lithium cobalt tin sulfide (Li2CoSnS4) (Pc), substitutional iron on the cobalt site, 1 out of 4; hybrid DFT (HSE06); theoretical maximum gap around the Fermi energy: 2.839 eV; theoretical highest occupied to lowest unoccupied eigenvalue gap: 2.839 eV; M_tot per cell: 13 Bohr magnetons; maximum local spin moment: 3.554 Bohr magnetons; vs measured: undoped Li2CoSnS4 (monoclinic, Pc): band gap 2.42 eV
La2NiGeO6 (C2/m), neutral Ni-on-La antisite, 30-atom cell; r2SCANh (remark: not the ground state); theoretical maximum gap around the Fermi energy: 1.637 eV; theoretical highest occupied to lowest unoccupied eigenvalue gap: 1.637 eV; M_tot per cell: 7 Bohr magnetons; maximum local spin moment: 1.716 Bohr magnetons
chalcopyrite copper aluminum selenide, substitutional zinc on the copper site, 1 out of 10; DFT-PBEsol; theoretical maximum gap around the Fermi energy: 0.817 eV; theoretical highest occupied to lowest unoccupied eigenvalue gap: 0.000 eV; vs measured: undoped CuAlSe2 (I-42d): band gap 2.5 eV (optical absorption and thermoreflectance)
MgCu2SiS2Se2 (C2), neutral magnesium self-interstitial, 32-atom simulation cell; HISS; theoretical maximum gap around the Fermi energy: 1.937 eV; theoretical highest occupied to lowest unoccupied eigenvalue gap: 1.937 eV
Cd5ZnSe3Te3 (P3m1), substitutional antimony on the tellurium site (site 2 of 3), 1 out of 9; hybrid DFT (HSE06) (remark: doubtful); theoretical maximum gap around the Fermi energy: 0.993 eV
lanthanum(III) tungstate (La2W3O12) (C2/c), substitutional bismuth on the tungsten site (4-fold site), 1 out of 6; HISS; theoretical maximum gap around the Fermi energy: 3.109 eV; theoretical highest occupied to lowest unoccupied eigenvalue gap: 0.000 eV; M_tot per cell: 1 Bohr magnetons; maximum local spin moment: 0.252 Bohr magnetons
scandium silver selenide (ScAgSe2) (P-42_1m); PBEsol0; theoretical maximum gap around the Fermi energy: 2.008 eV; theoretical highest occupied to lowest unoccupied eigenvalue gap: 2.008 eV
Cd3Zn4SSe6 (Cm), Al substituting for Zn (site 3 of 4), 1 in 12; hybrid DFT (HSE06); theoretical maximum gap around the Fermi energy: 1.769 eV; theoretical highest occupied to lowest unoccupied eigenvalue gap: 0.000 eV
plutonium(III) oxysulfide (Pu2O2S) (P-3m1); r2SCAN50; theoretical maximum gap around the Fermi energy: 3.716 eV; theoretical highest occupied to lowest unoccupied eigenvalue gap: 3.716 eV; maximum local spin moment: 4.381 Bohr magnetons
sodium lithium actinium phosphide (NaLi2AcP2) (P-3m1), substitutional strontium on the actinium site, Sr doping level: 11.1%; hybrid DFT (HSE06) (remark: doubtful: differences from other cells or methods may come from unequal k-meshes, smearings or other settings); theoretical maximum gap around the Fermi energy: 1.480 eV
ilmenite-type ZnTiO3 (R-3), Rh substituting for Ti, 1 in 8; hybrid DFT (HSE06); theoretical maximum gap around the Fermi energy: 1.897 eV; theoretical highest occupied to lowest unoccupied eigenvalue gap: 1.734 eV; M_tot per cell: 1 Bohr magnetons; maximum local spin moment: 0.718 Bohr magnetons; vs measured: undoped ZnTiO3 (R-3): band gap 3.1 eV
ilmenite-type calcium metastannate, substitutional titanium on the calcium site, 1 out of 8; MS-B86bl; theoretical maximum gap around the Fermi energy: 3.443 eV; theoretical highest occupied to lowest unoccupied eigenvalue gap: 0.000 eV; vs measured: undoped CaSnO3 (R-3): band gap 4.4 eV (powder, optical absorption)
SrSi2-type barium silicide, substitutional cerium on the barium site, 1 out of 8; LC-ωPBE (remark: doubtful: the moment doesn't fit the electron count, so bands are partly filled on this k-mesh); theoretical maximum gap around the Fermi energy: 2.198 eV; theoretical highest occupied to lowest unoccupied eigenvalue gap: 0.000 eV; M_tot per cell: 1.25 Bohr magnetons; maximum local spin moment: 1.007 Bohr magnetons; vs measured: undoped BaSi2 (Pnma): band gap 1.24 eV (diffuse reflectance)
YCuOSe (P4/nmm), substitutional zinc on the copper site, 1 out of 8; optB88-vdW; theoretical maximum gap around the Fermi energy: 0.951 eV; theoretical highest occupied to lowest unoccupied eigenvalue gap: 0.000 eV; vs measured: undoped YCuOSe (tetragonal layered LaCuOS-type, P4/nmm): band gap 2.58 eV (powder, diffuse reflectance)
benitoite-type BaSi4O9, substitutional platinum on the silicon site (6-fold site), 1 out of 8; HSE12s; theoretical maximum gap around the Fermi energy: 5.598 eV; theoretical highest occupied to lowest unoccupied eigenvalue gap: 5.598 eV
akimotoite (MgSiO3) (R-3), Ga substituting for Mg, 1 in 14; hybrid DFT (HSE06); theoretical maximum gap around the Fermi energy: 4.735 eV; theoretical highest occupied to lowest unoccupied eigenvalue gap: 1.743 eV; M_tot per cell: 1 Bohr magnetons; maximum local spin moment: 0.257 Bohr magnetons; vs measured: undoped MgSiO3 (enstatite, Pbca): band gap 8.8 eV (300 K, normal-incidence specular reflectance)
lithium tantalum oxide (Li7TaO6) (R3), substitutional platinum on the lithium site (site 1 of 3), 1 out of 28; mBEEF (remark: doubtful); theoretical maximum gap around the Fermi energy: 1.173 eV
CaCoS2O8 (C2/m); r2SCAN0; theoretical maximum gap around the Fermi energy: 6.585 eV; theoretical highest occupied to lowest unoccupied eigenvalue gap: 6.585 eV; maximum local spin moment: 2.735 Bohr magnetons
CsB3H8 (Cmcm), neutral H vacancy (site 1 of 3), 72-atom cell; PBE0 (remark: doubtful); theoretical maximum gap around the Fermi energy: 2.688 eV
CdGa4Sb4Se (Cm), Bi substituting for Se, 1 in 4; hybrid DFT (HSE06); theoretical maximum gap around the Fermi energy: 0.575 eV; theoretical highest occupied to lowest unoccupied eigenvalue gap: 0.000 eV
magnesium zinc oxide (Mg5ZnO6) (R3); AM05; theoretical maximum gap around the Fermi energy: 2.941 eV; theoretical highest occupied to lowest unoccupied eigenvalue gap: 2.941 eV
strontium aluminum niobate (Sr2AlNbO6) (I4/m); rMS-RPBEl; theoretical maximum gap around the Fermi energy: 3.331 eV; theoretical highest occupied to lowest unoccupied eigenvalue gap: 3.331 eV
Cd7Se6Te (I-4m2); hybrid DFT (HSE06); theoretical maximum gap around the Fermi energy: 1.272 eV; theoretical highest occupied to lowest unoccupied eigenvalue gap: 1.272 eV
scandium zinc rhodium oxide (ScZnRhO4) (Imma), substitutional ruthenium on the rhodium site, 1 out of 4; DD-RSH-CAM; theoretical maximum gap around the Fermi energy: 3.517 eV; theoretical highest occupied to lowest unoccupied eigenvalue gap: 3.517 eV; M_tot per cell: 1 Bohr magnetons; maximum local spin moment: 0.786 Bohr magnetons